* CsRb2RhO4 (space group I-4m2): LAK net moment 0.2 μB/atom
* CoNi$_{3}$Pd$_{4}$ (space group R3m), lattice fixed to that of CoNi$_{3}$Cu$_{4}$: r2SCAN net moment 0.7 μB/atom
* KV$_{2}$S$_{2}$O (space group P4/mmm): r²SCAN+D3(BJ)-ATM net moment 0.0 μB/atom
* LaFeO3 (space group R-3c), spins up-down-up-down: r2SCAN net moment 0.0 μB/atom; vs observed: LaFeO3 (orthorhombic perovskite, Pnma): saturation moment per atom = 0.0088 μB (single crystal, in a saturating field, weak ferromagnetic moment of canted antiferromagnet, bulk)
* Mn3CoFe6Ni6 (space group I4mm): HSE06 net moment 2.2 μB/atom
* HfV$_{2}$SnS$_{8}$ (space group P2/m), magnetic ordering: ferromagnetic: rVV10 net moment 0.1 μB/atom
* Y$_{2}$Co$_{3}$RuGe$_{4}$ (space group P$\bar{4}$m2): SCAN (remark: doubtful) net moment 0.1 μB/atom
* GdH$_{3}$ (gadolinium trihydride) (space group P6$_{3}$/mmc): mBEEF net moment 1.8 μB/atom
* Y$_{3}$FeIn$_{5}$ (space group P$\bar{6}$2m): PBEsol (remark: not the ground state) net moment 0.2 μB/atom
* Na$_{2}$IrF$_{6}$ (sodium hexafluoroiridate(IV)) (space group P$\bar{3}$1m): PBEsol+SOC net moment 0.0 μB/atom
* ScNiO$_{3}$ (space group Pnma): PBEsol net moment 0.2 μB/atom
* Rb$_{2}$MgMnF$_{6}$ (space group P4/mmm): PBEsol (remark: not the ground state) net moment 0.5 μB/atom
* Co4Al3Ni (space group Immm), on the lattice of Co4Pt3Ni: r2SCAN net moment 0.8 μB/atom
* HfMn$_{3}$Ga$_{8}$ (space group P3m1), external pressure of 6 GPa: PBEsol net moment 0.7 μB/atom
* VAg$_{8}$ (space group I4/mmm), lattice fixed to that of VPt$_{8}$: PBEsol net moment 0.3 μB/atom
* Sc$_{3}$Mn$_{2}$Pd (space group P4/mmm): r2SCAN net moment 0.8 μB/atom
* Ba$_{3}$RuFe$_{2}$O$_{9}$ (space group P$\bar{3}$m1): HSE06 net moment 0.8 μB/atom
* Mn$_{2}$FePt$_{9}$ (space group P$\bar{3}$m1): PBEsol net moment 1.1 μB/atom
* AmBr2 (space group P21/c): PBEsol net moment 2.3 μB/atom
* Ni3Pd (space group I4/mmm): HSE12s (remark: doubtful: the run may have ended in a false, metastable or unconverged electronic or spin state) net moment 0.8 μB/atom; vs observed: Ni0.75Pd0.25 (alloy, Fm-3m): saturation moment per atom = 0.59 μB
* Sc$_{2}$Ni$_{9}$Ga (space group P4/mmm), (001) biaxial strain, ε$_{∥}$ = +2.4%, ε$_{⊥}$ = 0: LDA net moment 0.1 μB/atom
* UFe6Ge6 (space group P6/mmm): r2SCAN net moment 1.2 μB/atom
* La$_{2}$NiS$_{4}$ (space group Fmmm): HSE06 net moment 0.0 μB/atom
* InNiF$_{6}$ (space group R$\bar{3}$), spins antiparallel between neighbouring (0001) planes: PBEsol net moment 0.0 μB/atom
* PuGe$_{3}$ (space group P4/mmm): PBEsol net moment 0.0 μB/atom
* Mn$_{2}$Fe$_{3}$Al$_{4}$ (space group P$\bar{3}$m1): WC net moment 0.7 μB/atom
* Ta$_{2}$Mn$_{3}$Al (space group P4/mmm): r2SCAN net moment 0.9 μB/atom
* MnRuRhGe (space group F-43m): r2SCAN net moment 1.0 μB/atom
* Fe$_{2}$PtAl$_{3}$ (space group P4/mmm), [100] axis strained by +2%, remaining dimensions unchanged: PBEsol net moment 0.1 μB/atom
* TiCu3 (space group Pm-3m): PBEsol net moment 0.3 μB/atom
* MnTiVO$_{4}$ (space group Cm), (010) biaxial strain, ε$_{∥}$ = +1.6%, ε$_{⊥}$ = 0: PBEsol net moment 0.4 μB/atom
* UPt$_{2}$In (space group Fm$\bar{3}$m): HSE06 (remark: not the ground state) net moment 0.6 μB/atom